First-principles data

compound  symmetry  system  experiment  theory  remark  cell volume per atom [Å³ per atom]
NaAg3HfS4  P-43m  -  -  PET-MAD-S 1.6 (machine-learned potential)  -  25.6
AsS₂  P6₃/mmc, #194  -  -  HSE06+D3(BJ)  doubtful: it relaxed to a cell whose proportions differ from the given one's by over 8%  18.0
SrIrRu  Imma  -  -  DFT (PBEsol)  -  18.5
Co₇Ni₂  P-31m, #162  -  -  MACE-MPA-0 (machine-learned potential)  -  10.9
Pb₂CdS₂Se  Imm2, #44  -  -  DFT (PBEsol)  -  24.6
Ag2In2GaSn3  C222  -1% biaxial strain in the (100) plane  -  r2SCAN meta-GGA  -  23.2
C₉H₉ClO₃  P2₁, #4  pressure: 2 GPa  C9H9ClO3 (P21) at ambient pressure: volume 10.29 Å³/atom (122 K, diffraction)  rVV10  -  8.9
Pb₂Sn₂MgS₅  R3m, #160  -  -  PET-OMat-S (machine-learned potential)  -  24.3
Li₂Au₂SeS  C2/m, #12  (010) biaxial strain, ε = -0.5%  -  DFT (PBEsol)  -  23.3
Cs₂NaMnH₆  P-3m1, #164  (0001) biaxial strain, ε = -1.5%  -  DFT (PBEsol)  -  17.9
WAu  Pm-3m, #221  -  -  EAM (force field)  -  17.0
ordered GaI₀.₅Br₀.₅  C2/m, #12  -  -  rev-vdW-DF2  -  34.9